| Compound | Symmetry | System | Method | Remark | net spin moment [Bohr magnetons per atom] | experiment |
|---|---|---|---|---|---|---|
| MnFe2MgN | P4/mmm | +2% biaxial strain in the (001) plane, other dimensions held | r²SCAN | doubtful: it relaxed to a cell whose proportions differ from the given one's by over 8% | 1.64 | - |
| Ir5CoAl4 intermetallic | P4/mmm, No. 123 | - | r²SCAN | doubtful: the cell isn't fully relaxed | 0.29 | - |
| Ag2Sb2MnSe6 | C2/m, No. 12 | - | LDA | - | 0.33 | - |
| vanadium hafnium tantalum selenide VHfTaSe6 | R3, No. 146 | - | rev-vdW-DF2 | - | 0.19 | - |
| Co6Al intermetallic | R-3, No. 148 | - | MS0 | - | 1.52 | - |
| PbMoF6 | P312 | +1.5% uniaxial strain along [0001] | sX-LDA | - | 0.25 | - |
| MoFe5 intermetallic | P-62m, No. 189 | - | PBEsol+SOC | - | 0.14 | - |
| cobalt palladium germanide Co3Pd2Ge3 | P3m1, No. 156 | - | r²SCAN | - | 0.54 | - |
| L12 Ni3Fe | Pm-3m | - | r2SCAN-L | - | 1.25 | saturation moment per atom = 1.2 μB (Cu3Au type, ordered, approximate) |
| strontium calcium ruthenium oxide Sr2CaRuO6 | I4/m, No. 87 | - | PBEsol | - | 0.20 | - |
| CrNi4Au3 intermetallic | I4/mmm, No. 139 | using the CrPt4Au3 cell parameters | r²SCAN | - | 0.87 | - |
| Mn2PdIn intermetallic | F-43m, No. 216 | - | PBEsol | - | 0.11 | saturation moment per atom = 0.115 μB (polycrystal, 2 K, SQUID magnetometry) |
| ScInGaCrO6 | R3, No. 146 | - | PBEsol+SOC | - | 0.30 | - |
| rubidium cobalt oxide RbCo3O6 | C2/m, No. 12 | ε_biax = -1% in the (010) plane | PBEsol | - | 0.20 | - |
| manganese disulfide | Fd-3m, No. 227 | - | MS-PBEl | - | 1.00 | - |
| FeB-type manganese monoboride | Pnma, No. 62 | ε_biax = -0.75% in the (010) plane | PBEsol | - | 0.85 | unstrained MnB (Pnma): saturation moment per atom = 0.97 μB (0 K) |
| Pu4SeS3 | Pm-3m, No. 221 | ε_biax = +1.6% in the (001) plane | PBEsol | - | 2.82 | - |
| MnFe2In3 intermetallic | P4/mmm, No. 123 | - | PBEsol | not the ground state | 1.27 | - |
| lithium manganese chloride Li2MnCl4 | I-42m, No. 121 | ε_biax = +2.4% in the (001) plane | PBEsol | - | 0.71 | - |
| MnPtSe3S | Pm, No. 6 | ferromagnetic alignment | HSE06 | - | 0.52 | - |
| MnRu3Ga4 intermetallic | P4/mmm, No. 123 | using the MnFe3Ga4 cell parameters | rMS-RPBEl | - | 0.30 | - |
| VSn2S4Se2 | Cm, No. 8 | alternating spin-up and spin-down (001) planes | rVV10 | - | 0.00 | - |
| FePtPdNi intermetallic | Pmm2, No. 25 | ε_biax = -1.2% in the (100) plane | PBEsol | - | 1.17 | - |
| scandium iron carbide Sc2FeC2 | C2/m, No. 12 | - | AM05 | - | 0.12 | - |